Crystal	Space group	System	Method	Calculated band gap [eV]	observed
CoPtNi2Ag4	I4mm, no. 107	-	MS-B86bl	0.00	-
C8H6N2S6	P21/c	at 1 GPa	DFT-r2SCAN	0.62	-
BeAs2	C2/c, no. 15	-	TPSSh	0.99	-
Fe5Al3	Im-3m, no. 229	(001) plane strained biaxially by +1%	DFT-HSE06	0.00	-
MnReB8	P2/m, no. 10	-	WC	0.00	-
YRu2Li3	P6/mmm	-	DFT-HSE06	0.00	-
ScAlSi2	P-3m1, no. 164	at the lattice parameters of LaAlSi2	DFT-HSE06	0.00	-
Ga2AlAs2Sb	P3m1, no. 156	-	DFT-HSE06	0.24	-
ZrIrSb	P-62m	-	DFT-PBEsol	0.00	ZrIrSb (F-43m): optical gap = 1.9 eV (diffuse reflectance)
RbCr5S8	C2/m	-	DFT-HSE06	1.69	-
Ba4AsS3	Pm-3m, no. 221	-	vdW-DF-cx	0.00	-
Be3CdHg3S7	R3m, no. 160	-1% [0001] uniaxial strain	DFT-HSE06	1.31	-